DFT-r2SCAN run on CuSc6SeTe (#174) finished: mean atomic volume = 20.9 Å^3/atom
DFT-r2SCAN run on GaInLa3Pt3Sn (#6) finished: mean atomic volume = 23.2 Å^3/atom
r2SCAN+rVV10+SOC run on zinc(II) selenide (ZnSe) (#129) finished: mean atomic volume = 22.3 Å^3/atom; vs experiment: ZnSe (F-43m): volume = 22.55 Å³/atom (diffraction)
PET-OMAD-S (machine-learned potential) run on AuPd3Sb8 (#148) finished: mean atomic volume = 23.0 Å^3/atom
DFT-r2SCAN run on Mo5TaTi3 (#8) finished: mean atomic volume = 16.1 Å^3/atom
rigid-ion Morse (force field) run on rhombohedral barium titanium oxide (#160) (remark: doubtful) finished: mean atomic volume = 12.8 Å^3/atom; vs experiment: volume = 12.83 Å³/atom (diffraction)
mBEEF run on CoSi2Ta2 (#71) finished: mean atomic volume = 13.5 Å^3/atom
DFT-PBEsol run on Pd2AuCuSn4 (P-3m1) finished: mean atomic volume = 20.0 Å^3/atom
DFT-r2SCAN run on Ni3PdPt4Sn4 (Cm) finished: mean atomic volume = 16.5 Å^3/atom
DFT-PBEsol run on Au4CuGa2Sr (#166) finished: mean atomic volume = 19.1 Å^3/atom
DFT-HSE06 run on AgGa2La (#63) finished: mean atomic volume = 21.6 Å^3/atom
SevenNet-0+D3(BJ) (machine-learned potential) run on Hg4MgS4Te (#119) finished: mean atomic volume = 26.8 Å^3/atom
mBEEF run on OSe3Zn2 (#224) finished: mean atomic volume = 18.3 Å^3/atom
SevenNet-l3i5 (machine-learned potential) run on As2FeP2Si4 (#1) finished: mean atomic volume = 17.1 Å^3/atom
DFT-PBEsol run on CaCl3Cs2I (#71) finished: mean atomic volume = 39.7 Å^3/atom
PET-OMat-S (machine-learned potential) run on NiRu2Y3 (#123) finished: mean atomic volume = 19.6 Å^3/atom